Computed values

Calculations on monoclinic KRuO3 [P21/c] ((001) biaxial strain, ε = +1%) with DFT (LDA) (remark: doubtful: the k-mesh, or the interpolation on it, may be too coarse) yield a maximum local spin moment of 0.140 Bohr magnetons.
As measured, Ni2SiO4 (Pnma) has an ordered moment of 2.03 μB (for Ni, 2 K, neutron powder diffraction). Calculations on gamma-Ni2SiO4 with PBEsol+SOC yield a maximum local spin moment of 1.552 Bohr magnetons and a max. abs. orbital moment on a single atom of 0.142 Bohr magnetons.
With rev-vdW-DF2, we obtain for orthorhombic MnGeO2 [Cmc21] ((010) biaxial strain, ε = +2%) a maximum local spin moment of 4.136 Bohr magnetons, a total energy per atom referenced to zero strain of 3.093 meV atom⁻¹ and an average in-plane stress (tensile positive) of 1.985 GPa.
With DFT-PBEsol, we obtain for tetragonal Fe4Pt [I4/m] (120° magnetic spiral) a maximum local spin moment of 2.232 Bohr magnetons and an energy relative to the FM-initialized state of 263.7 meV per Fe atom.
Calculations on rhombohedral LaNiO2 [R-3m] with hybrid DFT (HSE06) yield a maximum local spin moment of 0.914 Bohr magnetons.
Calculations on tetragonal Gd2CuO4 [I4/mmm] with HSE03 yield a maximum local spin moment of 6.842 Bohr magnetons.
Calculations on WV2S2Se4 [P3m1] (+1.5% shear strain between [11-20] and [1-100]) with HSE06+D3(BJ) yield a maximum local spin moment of 1.239 Bohr magnetons.
Experimentally, Cs2MnCl4 (I4/mmm) has an ordered moment of 4.9 μB (α (low-temperature, K2NiF4 type), for Mn, 4.2 K, neutron diffraction). With PBEsol+SOC, we obtain for tetragonal Cs2MnCl4 [I4/mmm] (remark: not the ground state) a maximum local spin moment of 4.443 Bohr magnetons and a max. abs. orbital moment on a single atom of 0.003 Bohr magnetons.
With hybrid DFT (HSE06), we obtain for tetragonal TiOF [P41212] a maximum local spin moment of 0.749 Bohr magnetons.
Calculations on triclinic NaMnPO5 [P-1] (strained +4.5% in shear between [001] and [010]) with mBJ yield a maximum local spin moment of 2.399 Bohr magnetons.
Calculations on bixbyite Ni2O3 with hybrid DFT (HSE06) yield a maximum local spin moment of 1.217 Bohr magnetons.
With DFT (LDA), we obtain for VInSbF6 [P3] (spins up-up-down) a maximum local spin moment of 2.280 Bohr magnetons and an energy with respect to the calculation started from parallel spins of 0.029 meV per V atom.
Measurements on H2MnO2 (P-3m1) find an ordered moment of 4.95 μB (for Mn, at a low temperature). With LDA+U, we obtain for monoclinic H2MnO2 [C2/m] a maximum local spin moment of 4.501 Bohr magnetons.
With vdW-DF-cx, we obtain for C6H12CuN2O8 [P-1] a maximum local spin moment of 0.565 Bohr magnetons.
Calculations on tetragonal Ce2PdIn8 [P4/mmm] (P = 1 GPa) with DFT-PBEsol yield a maximum local spin moment of 0.477 Bohr magnetons.
Calculations on FeNbF6 [Fm-3m] (at 4.5 GPa) with DFT (r2SCAN) yield a maximum local spin moment of 3.684 Bohr magnetons.
Experimentally, CuFeO2 (R-3m) has an ordered moment of 4.4 μB (for Fe, by neutron diffraction). With DFT (r2SCAN), we obtain for hexagonal CuFeO2 [P63/mmc] (↑↑↓↓ spin order) (remark: doubtful: it relaxed to a cell whose proportions differ from the given one's by over 8%) a maximum local spin moment of 4.064 Bohr magnetons and an energy relative to the FM-initialized state of -6.566 meV per Fe atom.
As measured, DyCu2Si2 (I4/mmm) has an ordered moment of 8.2 μB (for Dy, neutron powder diffraction). With DFT (LDA), we obtain for tetragonal DyCu2Si2 [I4/mmm] a maximum local spin moment of 4.726 Bohr magnetons.
With DFT (r2SCAN), we obtain for monoclinic BaFeNO5 [Cm] a maximum local spin moment of 3.760 Bohr magnetons.
With r2SCAN+D3(BJ), we obtain for rhombohedral CeHI2 [R3m] a maximum local spin moment of 0.936 Bohr magnetons.
With HSE12s, we obtain for tetragonal Ba2FeTaO6 [P4/mmm] ((001) biaxial strain, ε = +0.8%) (remark: not the ground state) a maximum local spin moment of 4.346 Bohr magnetons.
With DFT (r2SCAN), we obtain for rhombohedral Mn6Te5S [R3] (uniaxial strain ∥ [11-20]: -0.8%) a maximum local spin moment of 4.388 Bohr magnetons, a total energy per atom referenced to zero strain of 0.335 meV atom⁻¹ and a uniaxial stress (tension positive) of -0.570 GPa.
When Sr2YRuO6 (ordered perovskite) is measured, the ordered moment is 1.85 μB (for Ru, bulk, Type I antiferromagnetic). With hybrid DFT (HSE06), we obtain for monoclinic Sr2YRuO6 [C2/m] a maximum local spin moment of 2.187 Bohr magnetons.
Calculations on tetragonal MgMn4S4Te [I-4m2] with DFT (r2SCAN) yield a maximum local spin moment of 4.460 Bohr magnetons.
Calculations on C20H12N4NiS8 [P-1] (at 1 GPa) with HSE06+D3(BJ) yield a maximum local spin moment of 0.262 Bohr magnetons.
Calculations on orthorhombic BaYb2NiO5 [Immm] with HLE17 (remark: 4f moments left out) yield a maximum local spin moment of 1.573 Bohr magnetons.
Experimentally, unstrained MnSO4 (Cmcm) has an ordered moment of 4.8 μB (for Mn, 4.2 K, neutron powder diffraction). With DFT-PBEsol, we obtain for orthorhombic MnSO4 [Cmcm] ((001) biaxial strain, ε = -3.6%) a maximum local spin moment of 4.073 Bohr magnetons, a total energy per atom referenced to zero strain of 13.17 meV atom⁻¹ and an average in-plane stress (tensile positive) of -4.942 GPa.
Calculations on trigonal W3Cr3C2N4 [P3m1] (in the Nb3Cr3C2N4 lattice) with HSE12s yield a maximum local spin moment of 2.753 Bohr magnetons.
Calculations on orthorhombic CsUCuSe3 [Cmcm] with hybrid DFT (HSE06) yield a maximum local spin moment of 1.937 Bohr magnetons.
With hybrid DFT (HSE06), we obtain for Sr4Ti4O11 [Amm2] a maximum local spin moment of 0.379 Bohr magnetons.
Calculations on Pb2NiF6 [P-3m1] (on the lattice of Ba2NiF6) with DFT-PBEsol yield a maximum local spin moment of 1.648 Bohr magnetons.
Calculations on triclinic ZnCuMo2O8 [P-1] with PBEsol+SOC yield a maximum local spin moment of 0.563 Bohr magnetons and a max. abs. orbital moment on a single atom of 0.050 Bohr magnetons.